First-principles data

* La2NiSiS6 (P4/mmm): DFT-PBE (remark: doubtful: it includes the strain energy of another functional's geometry) formation energy per atom -1.24 eV/atom
* MgGeSi2N4 (No. 82): MACE-MPA-0 (machine-learned potential) formation energy per atom -0.73 eV/atom
* BeCdSeTe (Amm2): SevenNet-l3i5 (machine-learned potential) formation energy per atom -0.23 eV/atom
* niobium tungsten selenide NbWSe4 (No. 187): PET-OMat-S (machine-learned potential) (remark: doubtful: it includes the strain energy of another functional's geometry) formation energy per atom -0.66 eV/atom
* auricupride (AuCu3): PET-OMAD-S (machine-learned potential) formation energy per atom -0.05 eV/atom [lab value: formation enthalpy -29 kJ/mol, or -0.074 eV/atom (320 K)]
* cubic perovskite MnCsF3: DFT-PBEsol formation energy per atom -2.53 eV/atom
* GeSi2N4 (No. 11): DFT (LDA) formation energy per atom -1.04 eV/atom
* ordered PdPtGe0.5Si0.5 (No. 187): BLYP (remark: doubtful: it includes the strain energy of another functional's geometry) formation energy per atom -0.06 eV/atom
* MoSSe (P3m1): DFT-r2SCAN (remark: doubtful: it includes the strain energy of another functional's geometry) formation energy per atom -0.84 eV/atom
* ordered Hf0.6Ti0.4N (No. 166): DFT-r2SCAN (remark: doubtful: it includes the strain energy of another functional's geometry) formation energy per atom -1.96 eV/atom
* Au4Ga7Al (Amm2): PET-OMat-S (machine-learned potential) formation energy per atom -0.27 eV/atom
* manganese cobalt silver antimonide Mn2CoAgSb2 (No. 160): PET-OMat-S (machine-learned potential) formation energy per atom 0.05 eV/atom
* MnCo (P4/mmm): PBE+rVV10L formation energy per atom -0.02 eV/atom
* lanthanum scandium indium oxide LaScIn2O6 (No. 164): WC (remark: doubtful: it includes the strain energy of another functional's geometry) formation energy per atom -2.52 eV/atom
* Ca2CdSnCl8 (P4mm): optB88-vdW formation energy per atom -1.81 eV/atom
* ordered K0.5Na0.5TaO3 (No. 123): DFT-PBE (remark: doubtful: it includes the strain energy of another functional's geometry) formation energy per atom -2.64 eV/atom